Computed values

formula & symmetry & case & theory & remark & result & experimental value \\
\hline
Cd3Mg5Te8 & R3m & - & PET-MAD-S 1.6 (machine-learned potential) & - & formation enthalpy -0.90 eV atom⁻¹ & - \\
tetragonal LuFeNO & P4/mmm, #123 & - & rSCAN & doubtful: the run may have ended in a false, metastable or unconverged electronic or spin state & calculated Eg 0.00 eV & - \\
monoclinic nickel platinum telluride (NiPtTe10) & C2/m, #12 & - & r²SCAN & - & V/N 29.5 Å³ per atom & - \\
Zn6MnO8 & Fm-3m & - & MACE-MPA-0 (machine-learned potential) & without LO-TO splitting & top zone-centre optical mode 561 cm⁻¹ & - \\
CaRuFeP2 & I-4m2 & - & MACE-MPA-0 (machine-learned potential) & - & formation enthalpy -0.85 eV atom⁻¹ & - \\
trigonal calcium manganese antimonide (CaMn2Sb2) & P-3m1, #164 & biaxially strained by +3% in the (0001) plane & WC & not the ground state & near-Fermi-level density of states (DOS, window half-width ≈ 0.2 eV) 1.091 states/eV per atom; spin polarisation in the vicinity of the Fermi level -41.07 %; maximum atom-resolved spin moment 2.947 μ_B & unstrained CaMn2Sb2 (P-3m1): ordered moment = 3.46 μB (for Mn, neutron diffraction) \\
rhombohedral ScAsO3 & R3m, #160 & - & LDA & - & hole eff. mass (directional harmonic avg.) 1.754 mₑ; arithmetic mean of the Voigt and Reuss shear moduli 33.11 GPa; E_Hill 89.31 GPa; elastic modulus C11 196.7 GPa; elastic modulus C12 117.5 GPa & - \\
tetragonal tin titanium oxide (Sn2TiO4) & P4_2/mbc, #135 & +3% strain applied along the [110] axis & PBEsol & - & hole eff. mass (directional harmonic avg.) 0.802 mₑ; E_strain 4.214 meV per atom; σ (uniaxial, tension positive) 3.147 GPa & - \\
triclinic C5H16N2O10P2 & P-1, #2 & - & HSE06+D3(BJ) & doubtful & hole eff. mass (directional harmonic avg.) 6.529 mₑ & - \\
Rb2PbTe2 & Ibam & -0.75% biaxial strain in the (001) plane & ωB97X & - & calculated Eg 5.44 eV & - \\
K2BaIrO5 & Immm & - & LAK & - & near-Fermi-level density of states (DOS, window half-width ≈ 0.2 eV) 0.655 states/eV per atom & - \\
monoclinic InSbSe4 & C2/m, #12 & using the RhSbSe4 cell parameters & PBEsol & - & near-Fermi-level density of states (DOS, window half-width ≈ 0.2 eV) 0.621 states/eV per atom & - \\
orthorhombic Nb-Al-Ga compound Nb2AlGa & F222, #22 & - & LDA & - & near-Fermi-level density of states (DOS, window half-width ≈ 0.4 eV) 0.368 states/eV per atom & - \\
tetragonal Sr-Au-Bi compound SrAu4Bi4 & I4/m, #87 & - & PBEsol & - & lowest optical-branch frequency at the BZ center (negative for an imaginary mode) 35.88 cm⁻¹ & - \\
tetragonal scandium nickel silicide (ScNi2Si3) & I4/mmm, #139 & - & PBEsol & - & V/N 13.9 Å³ per atom & - \\
tetragonal Ti-Mo-Ru compound Ti2Mo2Ru & I4/mmm, #139 & - & MACE-MPA-0 (machine-learned potential) & - & formation enthalpy -0.41 eV atom⁻¹ & - \\
cubic yttrium iridium silicide (Y4Ir7Si6) & Im-3m, #229 & - & PBEsol & without LO-TO splitting & top zone-centre optical mode 369 cm⁻¹ & - \\
PbS & P63mc & -1% biaxial strain in the (0001) plane & r2SCAN0 & - & calculated Eg 1.74 eV & unstrained PbS (Fm-3m): band gap = 0.41 eV (bulk) \\
orthorhombic barium tin oxide (Ba3SnO4) & Pmm2, #25 & - & r²SCAN & - & Debye temperature from elastic constants 278.0 K & - \\
orthorhombic lithium zirconium tin oxide (Li8ZrSnO8) & Amm2, #38 & - & PBEsol & - & electron effective mass 0.68 mₑ & - \\
Pb4SSe2Te & R3m & R3m order with 10% unlike pairs & r2SCAN+SOC & doubtful: it includes the strain energy of another functional's geometry & relative energy taking the R3m atomic ordering with 20% unlike-species pairs as zero 0.473 meV per atom & - \\
NiAg7 & I4/mmm & - & WC & - & near-Fermi-level density of states (DOS, window half-width ≈ 0.2 eV) 0.379 states/eV per atom & - \\
In4AsSb3 & I-42m & - & PBEsol & - & bulk modulus B0 47 GPa & - \\
cubic Ag-Pd-Sn compound AgPdSn & F-43m, #216 & - & PBEsol+SOC & - & calculated Eg 0.00 eV & - \\
monoclinic AgH4C2N3S2 & P2_1/c, #14 & - & SevenNet-0+D3(BJ) (machine-learned potential) & - & formation enthalpy -0.20 eV atom⁻¹ & - \\
cubic lead tin selenide (Pb7SnSe8) & Fm-3m, #225 & biaxially strained by +1% in the (001) plane & GFN1-xTB (tight binding) & - & E_strain 4.426 meV per atom; average in-plane stress (tensile positive) 2.731 GPa & - \\
WAl2 & P6422 & - & SG4 & - & near-Fermi-level density of states (DOS, window half-width ≈ 0.2 eV) 0.735 states/eV per atom & - \\
cubic lutetium silicide (Lu3Si) & Pm-3m, #221 & - & PBEsol & - & V/N 22.0 Å³ per atom & - \\
Zr8NiPtGa2 & P422 & - & AM05 & doubtful: it includes the strain energy of another functional's geometry & formation enthalpy -0.51 eV atom⁻¹ & - \\
IrPtPdSi3 & P4mm & - & MACE-MPA-0 (machine-learned potential) & doubtful: it relaxed to a cell whose proportions differ from the given one's by over 8% & formation enthalpy -0.28 eV atom⁻¹ & - \\
triclinic lanthanum chromium rhenium oxide (La3CrReO9) & P-1, #2 & - & r²SCAN & - & net spin moment 0.00 μB per atom & - \\
trigonal indium selenide (In2Se) & P-3m1, #164 & - & MACE-MPA-0 (machine-learned potential) & - & arithmetic mean of the Voigt and Reuss shear moduli 13.29 GPa; E_Hill 33.03 GPa; elastic modulus C11 37.73 GPa; elastic modulus C12 5.68 GPa; elastic modulus C13 16.70 GPa; elastic modulus C33 43.20 GPa & - \\